Calculated properties

At the r²SCAN level, TiCo4Pt3 [I4/mmm] (at 9 GPa) (remark: doubtful) shows an electron spin polarization in an energy window around E_F of -44.72 %.
At the r²SCAN level, MgCd6ZnS8 [P-42m] (at 4 GPa) shows an electron band mass of 0.19 mₑ.
According to HSEsol, RaO [P6₃mc] has a bulk elastic modulus of 28 GPa.
At the B3PW91 level, Ag3InAl2Se6 [I-4] (at 6 GPa) shows a computed band gap of 2.25 eV.
According to rVV10, MoZrSe₄ [Cm] has an atomic volume of 23.2 Å³/atom.
According to r²SCAN, Mn₂Pd₃Fe₃ [Pmmm] (+1.6% (001) biaxial strain, out-of-plane dimension fixed) (remark: not the ground state) has a ⟨d_NN⟩ of 2.680 Å, a smallest first-neighbour distance of iron of 2.680 Å and a longest Fe bond length in the first coordination shell of 2.872 Å.
At the DFT-LDA level, MoCr₂Se₄Te₂ [P3m1] (at 3 gigapascals) (remark: not the ground state; doubtful) shows an atomic volume of 19.6 Å³/atom.
At the GGA-PBEsol level, Si₄C₃Ge [Pm] (shear strain of +3.6% between the [100] and [010] directions) shows a ⟨d_NN⟩ of 1.948 Å, a smallest first-neighbour distance of germanium of 2.245 Å and a longest Ge bond length in the first coordination shell of 2.282 Å.
According to GGA-PBEsol, W3Si2 [P4/mbm] has a N(E) within ~0.2 eV of E_F of 0.497 states/eV per atom.
At the GGA-PBEsol level, Ga₂Pt₄CdMg [Cmmm] shows a N(E) within ~0.2 eV of E_F of 0.243 states/eV per atom.
At the DFT-LDA level, In2GaPAs2 [I-4m2] shows a bulk elastic modulus of 67 GPa.
At the HSE level, RhCoCl₆ [R3̄] shows a computed band gap of 0.00 eV.
At the GGA-PBEsol level, In₄NiGdGe₂ [R3̄m] shows a N(E) within ~0.2 eV of E_F of 0.231 states/eV per atom, an electron spin polarization in an energy window around E_F of 7.86 % and a max. atomic spin moment m_s of 6.743 μ_B.
According to r²SCAN, W₂SrBa₃O₆F₈ [P1] (remark: doubtful) has an electron band mass of 1.98 mₑ.
At the rev-vdW-DF2 level, ReVW₂S₈ [Imm2] shows an electron band mass of 0.76 mₑ.
At the r²SCAN+D3(BJ)+SOC level, C6H3F3 [C2/c] (remark: doubtful) shows a hole conductivity effective mass (directional harmonic mean) of 7.241 mₑ.
At the PET-OMat-S (machine-learned potential) level, Cu₂GeTe₃ [Imm2] (at 2 gigapascals) shows a Hill shear modulus of 18.98 GPa, a modulus of elasticity (Hill average) of 51.37 GPa, a Poisson's ratio (Voigt–Reuss–Hill average) of 0.353, a polycrystalline longitudinal sound velocity of 3.709 km s⁻¹, an isotropic aggregate V_S of 1.768 km s⁻¹ and a Debye temperature derived from elastic moduli of 198.4 K.
According to r²SCAN, GaCu₄Zr [F4̄3m] has an atomic volume of 13.7 Å³/atom.
According to r²SCAN, SrB₂S₄ [R3̄] has an atomic volume of 22.6 Å³/atom. As measured, it has a volume of 21.93 Å³/atom (diffraction).
According to DD-r²SCANH, NbGaF₈ [Cmmm] has a computed smallest valence-to-conduction band gap at the same k-point of 8.145 eV.
At the r²SCAN level, Ge₄SSeTe₂ [P4̄m2] (remark: doubtful: it includes the strain energy of another functional's geometry) shows a ΔH_f of 0.14 eV atom⁻¹.
According to GGA-PBEsol, PbBaO₂ [P4/mmm] has a Debye temperature derived from elastic moduli of 274.1 K.
At the r²SCAN+rVV10 level, In₂GeCl₆ [P3̄m1] shows a D_calc of 3.778 g/cm3, a ⟨d_NN⟩ of 2.510 Å, a lattice parameter a of 6.758 Å, a lattice parameter c of 5.722 Å and an average distance from the Ge site to its 6 nearest neighbors of 2.306 Å.
At the HSE level, VF₃ [Pm3̄m] (90° magnetic spiral) (remark: doubtful: the cells may be in different spin or electronic states, so their differences needn't come from the stated change) shows an E − E(FM start) of -89.48 meV per V atom.
According to rMS-RPBEl, Ba₃As₂Bi [P6̄2m] has a hole conductivity effective mass (directional harmonic mean) of 0.695 mₑ.
According to HSE, MnBAsO [Pmc2₁] (at 6 gigapascals) has a net magnetization of 0.00 μB per atom.
At the SOGGA level, RbBr [R3m] shows a hole conductivity effective mass (directional harmonic mean) of 1.556 mₑ.
At the HSE level, AgAlSe2 [Pna21] (on the lattice of AgAlS2) (remark: doubtful: a control may not isolate what it is meant to, or may not be quite as described) shows a computed band gap of 2.97 eV. Experimentally, unstrained AgAlSe2 (I-42d) has a band gap of 2.55 eV.
At the r²SCAN level, BaSrCuP2 [Cmc21] (-1% biaxial strain in the (001) plane) shows an atomic volume of 27.0 Å³/atom.
At the optB86b-vdW level, Hg₂PbZn₃S₆ [P1] (remark: doubtful: it includes the strain energy of another functional's geometry) shows a ΔH_f of -0.55 eV atom⁻¹.
At the HSE level, SnNiMn [P6₃/mmc] shows a N(E) within ~0.2 eV of E_F of 0.274 states/eV per atom, an electron spin polarization in an energy window around E_F of -27.92 % and a max. atomic spin moment m_s of 4.129 μ_B.
At the PET-OMat-S (machine-learned potential) level, Ru₂Nb₂GeSi [Pmc2₁] shows an atomic volume of 15.4 Å³/atom.